First-principles data

Sc<sub>4</sub>Mn<sub>3</sub>Ga<sub>16</sub> (P4/mmm, #123) | PBE | lattice constant a: 5.932 angstrom | c-axis lattice parameter: 11.14 angstrom
Na<sub>6</sub>PBi (R-3m, #166), +3.6% biaxial strain in the (0001) plane | mBJ | calculated band gap: 1.05 eV
α-Mg<sub>3</sub>Bi<sub>2</sub> (P-3m1, #164) | r2SCAN | enthalpy of formation: -0.31 eV/atom [measured: formation enthalpy = -126.8 kJ/mol]
wurtzite AlN (P63mc), +1% uniaxial strain along [11-20] | PBEsol (remark: without LO-TO splitting) | maximum zone-center phonon frequency (no LO-TO splitting): 712 cm-1 [measured: AlN (F-43m): highest zone-centre phonon = 646 cm⁻¹ (film, infrared spectroscopic ellipsometry)]
GeSi<sub>2</sub>O<sub>6</sub> (C2, #5) | PBEsol | average volume per atom: 13.1 Å^3/atom
Al2AsBi (P3m1), on the lattice of Al2AsSb | PET-OMat-S (machine-learned potential) (remark: without LO-TO splitting) | maximum zone-center phonon frequency (no LO-TO splitting): 355 cm-1
Co<sub>6</sub>GeSi<sub>5</sub> (Pmm2, #25), -2.25% uniaxial strain along [001] | PBEsol | lattice constant a: 2.748 angstrom | b lattice parameter: 3.433 angstrom | c-axis lattice parameter: 14.01 angstrom | ρ: 7.118 g/cm3 | average nearest-neighbor distance: 2.311 angstrom | minimum first-shell distance around Ge: 2.361 angstrom
ordered Sc<sub>0.8</sub>Al<sub>0.2</sub>N (R-3m, #166), -2.4% uniaxial strain along [0001] | PBEsol | lattice constant a: 3.128 angstrom | c-axis lattice parameter: 37.05 angstrom | ρ: 4.395 g/cm3 | average nearest-neighbor distance: 2.178 angstrom | minimum first-shell distance around N: 2.112 angstrom | distance from N to its farthest first-shell neighbor: 2.209 angstrom
hcp Al | LDA | density of electronic states g(E) within roughly 0.2 eV on either side of the Fermi level: 0.410 states/eV per atom | average Fermi velocity: 15.21 10⁵ m/s
hcp Zn | LDA | density of electronic states g(E) within roughly 0.2 eV on either side of the Fermi level: 0.211 states/eV per atom | average Fermi velocity: 13.27 10⁵ m/s
Mg4GeSiO8 (P3m1) | PBEsol | directionally averaged hole effective mass (harmonic mean): 3.572 m_0 | modulus of rigidity (Hill average): 65.71 GPa | isotropic Young's modulus in the Voigt–Reuss–Hill (VRH) scheme: 166.2 GPa | C<sub>11</sub>: 174.5 GPa | C<sub>12</sub>: 76.50 GPa
WC-type MoN (P-6m2, #187) | MACE-MPA-0 (machine-learned potential) | average volume per atom: 9.9 Å^3/atom [measured: MoN (P63mc): volume = 10.01 Å³/atom (diffraction)]
LiMnAsO<sub>4</sub> (I-4, #82), -0.8% uniaxial strain along [001] | PBE | total magnetic moment per atom: 0.71 μ_B/atom
ZnI<sub>2</sub>O<sub>6</sub> (P2<sub>1</sub>, #4), +1.5% biaxial strain in the (001) plane, other dimensions held | PBE0@PBE | calculated smallest direct gap: 5.705 eV
Cs<sub>3</sub>LuI<sub>3</sub>Br<sub>3</sub> (R3m, #160), at 1 GPa | HSE06@PBE | calculated band gap: 4.77 eV
ordered In<sub>0.5</sub>Al<sub>0.5</sub>P<sub>0.5</sub>As<sub>0.5</sub> (Pm, #6), +3% uniaxial strain along [010] | PBEsol | directionally averaged hole effective mass (harmonic mean): 0.197 m_0 | energy relative to the unstrained structure: 5.902 meV atom⁻¹ | uniaxial tensile stress (negative in compression): 2.670 GPa